LDA run on BeFe2Si (Fm-3m, no. 225) finished: density of states within about 0.2 eV of the Fermi level = 1.081 states/eV per atom, mean Fermi velocity = 3.383 10⁵ m/s, largest spin moment on one atom = 0.000 μB
PBEsol run on TiCd3 (Pmmn, no. 59) finished: volume = 19.3 Å³/atom
r2SCAN+D4 run on C10H15N3O8 (P1, no. 1) (remark: doubtful) finished: mean electron mass = 6.30 m_e
PBEsol run on CuSnSb2 (I-42d) (remark: without LO-TO splitting) finished: top optical phonon = 213 cm-1
r²SCAN run on MgLa2CoC (P4/mmm, no. 123) finished: density of states within about 0.2 eV of the Fermi level = 0.675 states/eV per atom
PBEsol run on CaBiSe2Br (C2/m, no. 12) finished: hole mass (harmonic mean over directions) = 1.677 m_e
PBEsol+D3 run on SrCu2S2 (I4/mmm, no. 139) finished: lowest optical phonon at the zone centre (negative if imaginary) = 84.56 cm⁻¹
r2SCAN+D4+SOC run on laitakarite (Bi4Se3) (R-3m, no. 166) finished: volume = 30.9 Å³/atom; vs lab value: volume 30.08 Å³/atom (diffraction)